LuNbSi [P4/nmm] | HISS | density of states within about 0.2 eV of the Fermi level 0.808 states/eV per atom
Ba3ZrAl2O9 [P-3m1] | MACE-MPA-0 (machine-learned potential) | bulk modulus 132 GPa
Zn₃K₆O [C2/m, monoclinic], on the lattice of K6Hg3O | DFT-PBEsol (remark: without LO-TO splitting) | highest zone-center phonon 271 cm-1
BiRb₂SbO₄ [C2, monoclinic] | vdW-DF-cx (remark: doubtful: it relaxed to a cell whose proportions differ from the given one's by over 8%) | volume 20.2 Å³/atom
AlIn₂Sb₃ [P3m1, trigonal], on the lattice of In2GaSb3 | DFT (r2SCAN) | lowest optical phonon at the zone centre (negative if imaginary) 25.27 cm⁻¹
ordered MgTe₀.₅Se₀.₅ [P4/nmm, tetragonal], 4 + 4 superlattice | MS-PBEl | formation energy -1.04 eV/atom
AuCa₄ [Pm3̄m, cubic] | DFT (LDA) | density of states within about 0.2 eV of the Fermi level 1.025 states/eV per atom
CdScGaSe2Te2 [C2] | hybrid DFT (HSE06) | theoretical smallest direct gap 2.417 eV
Sr4Ti3O10 [I4/mmm], +1.6% biaxial strain in the (110) plane | DFT (r2SCAN) | strain normal to the (110) plane -0.937 %
Lu₂SrO₄ [Cmcm, orthorhombic] | DFT (r2SCAN) | volume 14.1 Å³/atom
MgH2CdO2Cl2 [P3m1] | hybrid DFT (HSE06) | formation energy -1.52 eV/atom
Pt₂TaSSe₅ [P3m1, trigonal], +0.8% biaxial strain in the (0001) plane | HSE12+SOC | theoretical band gap 0.00 eV
RhCa₂N₂ [I4/mmm, tetragonal] | SevenNet-l3i5 (machine-learned potential) | bulk modulus 77 GPa
TiW2N3 [R32] | hybrid DFT (HSE06) | theoretical band gap 0.00 eV
Al₂NiCo₅ [I4/mmm, tetragonal] | MEAM (force field) | elastic Debye temperature 569.0 K
BaMgGe [P4/nmm] | SevenNet-l3i5 (machine-learned potential) | volume 30.0 Å³/atom [observed: volume 28.42 Å³/atom (diffraction)]
Ba2NiCu [R3m] | SevenNet-0 (machine-learned potential) (remark: without LO-TO splitting) | highest zone-center phonon 130 cm-1
AgTaCu2 [P-6m2] | PET-OMAD-S (machine-learned potential) (remark: without LO-TO splitting) | highest zone-center phonon 228 cm-1
Ba2GaO3Br [P4/nmm] | GAM (remark: doubtful: it includes the strain energy of another functional's geometry) | formation energy -2.07 eV/atom
Sn2PtSe6 [P-31m] | MN15-L | theoretical band gap 1.16 eV
MoLa₆O₁₂ [R3̄, rhombohedral], at 4 GPa | DFT (r2SCAN) | change in volume -2.834 %
KLiSO₄ [I4̄, tetragonal], on the lattice of LiAgSO4 | r2SCAN+D3(BJ) | lowest optical phonon at the zone centre (negative if imaginary) -96.45 cm⁻¹ | mean electronic relative permittivity 2.158 | long-wavelength refractive index (mean over directions) 1.469 | birefringence (extraordinary less ordinary index) -0.003 [observed: unstrained KLiSO4 (II, P63): size of the birefringence 0.0006 (at 546.1 nm); unstrained KLiSO4 (hexagonal, P63): refractive index 1.4717 (at 589 nm, along c)]
Na4H4TeS3 [Cm] | DFT-PBEsol (remark: doubtful) | mean electronic relative permittivity 6.169 | long-wavelength refractive index (mean over directions) 2.484
ordered CaPd₂Si₀.₅Ge₀.₅Bi [Amm2, orthorhombic] | DFT-PBEsol | lowest optical phonon at the zone centre (negative if imaginary) -34.19 cm⁻¹
Cu2Ag [Cmcm], on the lattice of Cu2In | r2SCAN+SOC | density of states within about 0.2 eV of the Fermi level 0.309 states/eV per atom
AuLiC₂ [P6̄m2, hexagonal] | hybrid DFT (HSE06) | volume 16.7 Å³/atom
MoTaSi₂C₄ [P3m1, trigonal], at 4 GPa | TASK | theoretical band gap 0.00 eV
InSrBa₂ [P4/mmm, tetragonal] | DFT (r2SCAN) | theoretical band gap 0.00 eV
Sn₂CuCo [P3̄m1, trigonal] | hybrid DFT (HSE06) (remark: without LO-TO splitting) | highest zone-center phonon 248 cm-1
SrCuO2 [Cmcm], +1.2% shear strain between [010] and [001] | PET-OMat-S (machine-learned potential) | lowest optical phonon at the zone centre (negative if imaginary) 82.67 cm⁻¹
CaCu2Al3 [P6/mmm] | PET-OMAD-S (machine-learned potential) | formation energy -0.32 eV/atom
ordered TiS₀.₅Se₀.₅Te [R3m, rhombohedral] | r2SCAN+rVV10 | theoretical band gap 0.34 eV